Simulation summary

AgBiSCl2 (Cmcm); optB86b-vdW; formation energy -0.7 eV per atom
rhombohedral Sr₃As₂O₈ (R-3m, #166); the study of doping limits (r²SCAN+rVV10, against HSE06's band edges); n-type doping limit below the conduction-band bottom 1.39 eV; p-type doping limit above the valence-band top 1.41 eV
trigonal Sn₂CuCoZr₂ (P3m1, #156); r²SCAN; magnetic moment 0.0 μB per atom
hexagonal Ga₃Rh₂Sr (P6/mmm, #191); r²SCAN; volume 18 Å³ per atom
hexagonal Ti₄GaN₃ (P6₃/mmc, #194), S interstitial (Sᵢ); r²SCAN; binding energy of one added S atom -2.04 eV; volume that one added S atom takes up 15.2 Å³; change of the cell's net moment with one S atom added 0.00 μB
rhombohedral ZnCN₂ (R-3m, #166); HSE; theoretical least direct gap 4.76 eV
cubic Al₃Ni₄Mn (Im-3m, #229); r²SCAN; mean surface energy of the equilibrium shape 1.81 J/m²; flatness of the equilibrium shape 1; elongation of the equilibrium shape 1; formation energy of a 5 nm particle -0.389 eV per atom
monoclinic V₂₄Ti₈BC₈ (Pm, #6), ISPIN = 1; r²SCAN; volume 12 Å³ per atom
monoclinic Sn₇FeBa₂₄O₄₀ (C2, #5); r²SCAN; volume 19 Å³ per atom
orthorhombic MoCa₂O₄ (Pbca, #61); r²SCAN+U; volume 13 Å³ per atom
orthorhombic Dy₄GeTe₃ (Cmmm, #65); r²SCAN+rVV10; volume 28 Å³ per atom
trigonal InGeTe₃ (P-31m, #162); optB86b-vdW; density 5.96 g/cm³; energy above competing phases 9 meV/atom
sulvanite NbCu₃S₄ (P-43m, #215); r²SCANh; formation energy -0.8 eV per atom
orthorhombic PbSr₂O₄ (1 1 1) surface (Pbam, #55); r²SCAN; ionization energy 4.6 eV
hexagonal La₅Sb₃ (P6₃/mcm, #193), compare: mixture; RPBE; volume in RPBE 33.97 Å³ per atom; formation energy in RPBE -0.999 eV per atom; largest moment on an atom in RPBE 0.00 μB; vs expt.: formation enthalpy = -853.7 kJ/mol (300 K, direct-reaction isoperibol calorimetry)
orthorhombic SnCu₂TeSe₂ (Imm2, #44); r²SCAN; volume 25 Å³ per atom